Ta7Ni6 (No. 166) by EAM (force field) -> K_0 150 GPa
Y2Co5Sb2 (P4/mmm) by PET-OMat-S (machine-learned potential) (remark: without LO-TO splitting) -> maximum zone-center phonon frequency (no LO-TO splitting) 279 cm⁻¹
TaPt6Sn (No. 123) by LDA+SOC -> near-Fermi-level density of states (DOS, window half-width ≈ 0.2 eV) 0.569 states/eV per atom
Na2NbVS4 (No. 187) by LDA -> mean atomic volume 16 Å^3/atom
SnS2, 2D form, strained +1.2% along both in-plane axes by r2SCAN -> theoretical VBM–CBM gap 2.0 eV
BN (P-6m2), +1% uniaxial strain along [1-100] by rev-vdW-DF2 (remark: doubtful) -> harmonic average of the effective mass of holes over crystal directions 0.936 m_e
URhIn (No. 189), ε_biax = +1% in the (0001) plane by PBEsol -> lattice parameter along the a axis 7.191 Å, unit-cell edge length c 4.051 Å, ρ 12.52 g/cm^3, mean nearest-neighbour (NN) spacing 2.799 Å, minimum first-shell distance around U 2.961 Å, longest U–neighbour distance in the first coordination sphere 3.306 Å
CrFe3 (No. 59) by r2SCAN -> Θ_D (elastic) 652.0 K
Ge3Bi2Te6 (No. 160), at p = 2 GPa by LDA -> near-Fermi-level density of states (DOS, window half-width ≈ 0.4 eV) 0.259 states/eV per atom
AuCuBi2O2S2 (P-4m2) by MACE-MPA-0+D3(BJ) (machine-learned potential) -> lowest Γ-point phonon frequency excluding acoustic modes (imaginary reported as negative) -72.24 cm⁻¹
Ba2SnSTe2Se (Immm) by PET-MAD-S 1.6 (machine-learned potential) -> mean atomic volume 34 Å^3/atom
TiSi3VC5 (No. 156), cell parameters taken from TiSi3TaC5 by PBEsol -> net magnetization 0.0 μB per atom
CuFeS2 (No. 82) by r2SCAN -> largest local magnetic moment (spin contribution) 3.254 Bohr magnetons [experiment: CuFeS2 (chalcopyrite, tetragonal, I-42d): ordered moment 3.85 μB (for Fe, powder neutron diffraction)]
ferroelectric LiTaO3 (No. 161) by PBEsol -> static dielectric constant κ 40 [experiment: static permittivity 44 (single crystal)]
RuPd3Co2 (No. 156) by r2SCAN -> net magnetization 0.8 μB per atom
MnFe3Co (No. 107) by MEAM (force field) -> lowest Γ-point phonon frequency excluding acoustic modes (imaginary reported as negative) 168.8 cm⁻¹
DyLi2Pb (No. 225) by MACE-MPA-0 (machine-learned potential) -> polycrystalline P-wave velocity 2.790 km s⁻¹, polycrystalline transverse sound velocity 1.838 km s⁻¹, Θ_D (elastic) 221.0 K
Ti2AlC MAX phase, uniaxial [0001] strain of +2% by HSE06 -> mean atomic volume 14 Å^3/atom
In4Al3As6Sb (No. 160) by r2SCAN -> theoretical VBM–CBM gap 0.5 eV
Mg3Y4Ag (No. 123) by AM05 -> theoretical VBM–CBM gap 0.0 eV
Bi2S3 (No. 159), ε_biax = -1.6% in the (0001) plane by MN12-SX -> theoretical VBM–CBM gap 1.7 eV [experiment: unstrained Bi2S3 (orthorhombic, Pnma): band gap 1.3 eV]
CdMg5SSe5 (No. 156) by PBEsol -> mean atomic volume 26 Å^3/atom
In2GaN3 (No. 71) by PET-MAD-S 1.6 (machine-learned potential) (remark: without LO-TO splitting) -> maximum zone-center phonon frequency (no LO-TO splitting) 565 cm⁻¹
CuGaTeS (No. 9), ε_biax = -2% in the (001) plane by HSE06 -> lattice parameter along the a axis 7.913 Å, cell length b 7.916 Å, unit-cell edge length c 6.907 Å, ρ 5.405 g/cm^3, mean nearest-neighbour (NN) spacing 2.376 Å, minimum first-shell distance around Cu 2.307 Å